DFT results

[HSE] BSb (Fmm2): theoretical E_g = 0.00 eV
[PBE+D3(BJ)] CdI2-type SnSe2, uniaxial strain ε = +1% along [11-20]: theoretical E_g = 0.25 eV [experimental value: unstrained SnSe2 (1T layered hexagonal (trigonal), P-3m1): band gap 1.21 eV (77.6 K, scanning tunneling spectroscopy)]
[PBE+D3] InGa5Se4S2 (Cm, #8), +3.6% (100) biaxial strain, out-of-plane dimension fixed: theoretical E_g = 0.52 eV
[r²SCAN] Ti2Pb3C3Sn2 (R3m, #160): theoretical E_g = 0.00 eV
[HSE] Mg5Cd2O7 (C2/m, #12), biaxial ε_∥ = -1%, (001) plane: theoretical E_g = 3.22 eV
[optB88-vdW] L12 ZrIr3: theoretical E_g = 0.00 eV
[DFT-LDA] PbZrO3 (Amm2), +2% biaxial strain in the (001) plane: theoretical E_g = 2.49 eV
[r²SCAN] Mn2CoNi (P4/mmm): theoretical E_g = 0.00 eV
[HSE] ordered ScGa0.5Al0.5O3 (P-6m2, #187): theoretical E_g = 5.01 eV
[PBEsol+D3(BJ)] SnGeO3 (C2/m, #12): theoretical E_g = 0.66 eV
[GW (G₀W₀@PBE)] zinc-blende GaP (F-43m): theoretical E_g = 2.08 eV [experimental value: band gap 2.25 eV (zincblende, 300 K)]
[r²SCAN] Sc5AlN6 (C2/m, #12): theoretical E_g = 0.61 eV